NaIn(TeO3)2 [Pbca] was studied in HSE06+D3, where its lattice parameter a equals 8.147 Å, its cell length b equals 13.458 Å and its c-axis length equals 10.574 Å. In experiments on NaIn(TeO3)2 (Pbca), a = 8.265, b = 13.568, c = 10.673 Å (298 K, diffraction, on the paper's own axes). Within G0W0 from r2SCAN+U, orthorhombic ferric oxychloride [Pmmn] (structure optimized with r2SCAN+rVV10+U) is found to have a theoretical energy band gap of 3.43 eV. Experiment gives it a band gap of 1.9 eV. KTaO3 [Pm-3m] was studied in r2SCAN, corrected for spin-orbit coupling, where its theoretical energy band gap equals 2.48 eV. In the lab, KTaO3 (Pm-3m) shows a band gap of 3.5 eV (perovskite). Within optB88-vdW, hexagonal La5Ge3 [P6_3/mcm] is found to have a La spin moment of 0.00 μB. Within PBEsol+U, orthorhombic holmium orthoferrite [Pnma] (remark: on the crystal relaxed again in that, with a U of 3.5 eV on Fe) is found to have an ε_∞ of 6.40. tetragonal Pb2MnO4 [P-42_1c] (structure optimized with r2SCAN+U) was studied in HSE06, where its theoretical energy band gap equals 2.47 eV. rhombohedral triniobium octabromide [R-3m] was studied in r2SCANh, where its theoretical E_g^dir equals 1.31 eV. In experiments on it, the optical gap is 0.37 eV (layer-dimerized low-temperature phase, single crystal, FTIR transmission spectroscopy). Within LDA, tetragonal thallium selenoiodide [P4/mnc] is found to have a ΔE_f of -0.49 eV per atom. Measurements on it find a formation enthalpy of -0.5745 eV/atom (298 K, EMF). Within PBEsol, orthorhombic caesium metavanadate [Pbcm] is found to have a ΔE_f of -2.40 eV per atom. corundum-type rhodium sesquioxide was studied in revTPSS, where its volume per atom equals 10.6 Å³/atom. Within PBE, spinel silver tungsten oxide is found to have a ΔE_f of -1.24 eV per atom. In experiments on Ag2WO4 (phase not stated), the formation enthalpy is -221.2 kcal/mol (298 K). monoclinic CuCd(SeO3)2 [P2_1/c] was studied in r2SCAN, where its Cu spin moment equals 0.67 μB. Within PET-OMAD, harmonic, on a structure that the potential relaxed and DFT didn't, zinc-blende indium(III) arsenide [F-43m] (remark: without LO-TO splitting) is found to have a highest optical phonon frequency at Γ of 209 cm^-1. Experiment gives it a highest zone-centre phonon of 217.3 cm⁻¹ (zinc blende, 300 K, Raman). face-centered cubic platinum was studied in PBE+D3, where its lattice parameter a equals 3.928 Å. In the lab, it shows a = 3.92 Å (fcc). Within LAK, CuMnO2 [C2/m] is found to have an elastic constant C33 of 369 GPa, an elastic constant C44 of 32.4 GPa and an elastic constant C66 of 45.7 GPa. Cs2AgInCl6 double perovskite [Fm-3m] was studied in BLYP, where its ΔE_f equals -1.44 eV per atom. Within HSE06+D3, monoclinic boron carbide [Cm] is found to have a bulk modulus B of 257 GPa. In experiments on B4C (rhombohedral, R-3m), the bulk modulus is 254 GPa (298 K). Within r2SCAN0, orthorhombic K2AgVS4 [Fddd] is found to have a volume per atom of 26.4 Å³/atom. Measurements on K2AgVS4 (Fddd) find a volume of 26.18 Å³/atom (diffraction). triclinic CsCuS6 [P-1] was studied in revPBE+D3, where its ΔE_f equals -0.33 eV per atom. Within revPBE+D3, cubic perovskite potassium cobalt trifluoride (remark: in its own antiferromagnetic order) is found to have a net magnetization of 0.00 μ_B/atom. Within revTPSS, wurtzite cadmium(II) sulfide is found to have a bulk modulus B of 55 GPa. When it is measured, the bulk modulus is 59 GPa (hexagonal, 293 K, polycrystal average from single-crystal data). Within PBE+U, perovskite europium manganite is found to have an isotropic modulus of rigidity of 57.1 GPa, an isotropic Young's modulus of 151 GPa, a ν_iso of 0.324, an elastic constant C11 of 172 GPa, an elastic constant C12 of 117 GPa and an elastic constant C13 of 100 GPa. Within PBEsol, ferruccite (sodium fluoborate) [Cmcm] is found to have a lattice parameter a of 6.876 Å, a cell length b of 6.179 Å and a c-axis length of 6.886 Å. In the lab, it shows a = 6.837, b = 6.262, c = 6.792 Å (diffraction, on the paper's own axes). Within MS2, rhombohedral Sc3CrO6 [R-3] is found to have a net magnetization of 0.30 μ_B/atom.